r2SCAN+rVV10 run on alpha-Fe2O3 in R-3c finished: average volume per atom = 9.9 Å³/atom; vs observed: volume = 10.06 Å³/atom (diffraction)
r2SCAN meta-GGA run on KBaB5O9 in P21/c finished: ΔHf = -2.73 eV per atom
rVV10 run on rubidium copper chloride Rb2CuCl4 in Cmce finished: elastic modulus C33 = 32.2 GPa, elastic modulus C44 = 14.7 GPa, elastic modulus C66 = 4.1 GPa
optB88-vdW run on BiCuOSe in P4/nmm finished: G (polycrystalline average) = 30.6 GPa, Young's modulus of a randomly oriented polycrystal = 81.3 GPa, polycrystalline Poisson's ratio ν = 0.329, elastic modulus C11 = 140 GPa, elastic modulus C12 = 61.4 GPa, elastic modulus C13 = 57.3 GPa; vs observed: Young's modulus = 78.8 GPa (powder, 300 K), Poisson's ratio = 0.25 (298 K)
r2SCAN meta-GGA run on Zr5Sn3 intermetallic in P63/mcm finished: a = 8.522 Å; vs observed: a = 8.461 Å (Mn5Si3 type)
AM05 run on double perovskite Ba2MgWO6 finished: average volume per atom = 13.2 Å³/atom; vs observed: volume = 13.32 Å³/atom (diffraction)
r2SCAN0 run on B2 ScRh finished: a = 3.197 Å; vs observed: a = 3.206 Å (experimental lattice constant quoted from earlier work)
PET-OMat, Reuss's bound at 300 K, on a structure that the potential relaxed and DFT didn't run on Y-124 (Ba2YCu4O8) finished: compression modulus = 86 GPa; vs observed: bulk modulus = 106 GPa (Birch equation fit to low-pressure data, with B'=39, neutron diffraction under pressure)